- Al<sub>2</sub>LuLaO<sub>6</sub> [P4/mmm]: PET-OMat-S (machine-learned potential) volume per atom 10.5 Å³ per atom
- Sn2ZnO3 [Cmm2]: r2SCAN+D3(BJ) volume per atom 16.9 Å³ per atom
- ordered CdSe<sub>0.5</sub>Te<sub>0.5</sub> [P4/mmm]: DFT (PBEsol) volume per atom 24.6 Å³ per atom
- GeTiO<sub>4</sub> [F-43m]: PBE+U volume per atom 23.2 Å³ per atom
- Bi<sub>2</sub>PbTe<sub>4</sub> [I-4m2], at 6 GPa: GFN1-xTB (tight binding) volume per atom 30.1 Å³ per atom
- ordered InTe<sub>0.125</sub>S<sub>0.125</sub>Se<sub>0.75</sub> [R3m], (0001) biaxial strain, ε = -1%: PBE+D3(BJ) volume per atom 29.4 Å³ per atom
- CoIn3 [P42/mnm], +1.5% biaxial strain in the (001) plane: DFT (PBEsol) volume per atom 20.4 Å³ per atom [lab value: unstrained CoIn3 (P42/mnm): volume 20.68 Å³/atom (diffraction)]
- HfSrBaGeO<sub>6</sub> [F-43m]: MACE-MPA-0 (machine-learned potential) volume per atom 13.1 Å³ per atom